First-principles data

r2SCAN predicts that rutile zinc fluoride has a volume of 11.5 Å³/atom. As measured, ZnF2 (P42/mnm) has a volume of 11.56 Å³/atom (293 K, diffraction).
r2SCAN gives orthorhombic sodium dimolybdate in Cmce a volume of 14.2 Å³/atom.
r2SCAN predicts that tetragonal Ti-Pd compound TiPd2 in I4/mmm has a volume of 15.2 Å³/atom.
r2SCAN predicts that Co2FeGa in Fm-3m has a volume of 11.4 Å³/atom. Experimentally, it has a volume of 11.80 Å³/atom (diffraction).
HSE06 gives monoclinic Li3 Ni4 O8 Sb1 in C2/m a volume of 9.3 Å³/atom.
r2SCAN predicts that defect chalcopyrite mercury gallium selenide has a volume of 26.1 Å³/atom.
r2SCAN gives rhombohedral zirconium ruthenium silicide (Zr2Ru5Si3) in R-3m a volume of 14.2 Å³/atom.
r2SCAN predicts that trigonal iron tantalum sulfide (FeTa2S6) in P-31m has a volume of 19.3 Å³/atom.
r2SCAN predicts that rhombohedral potassium scandium oxide (KScO2) in R-3m has a volume of 13.7 Å³/atom.
r2SCAN gives trigonal bismuth ruthenium oxide (BiRu2O6) in P-31m a volume of 12.8 Å³/atom.
PBEsol predicts that hexagonal cobalt silicide (Co3Si) in P6_3/mmc has a volume of 10.1 Å³/atom.
r2SCAN gives tetragonal Zr-Cd-Zn compound Zr2CdZn2 in P4/mbm a volume of 18.9 Å³/atom.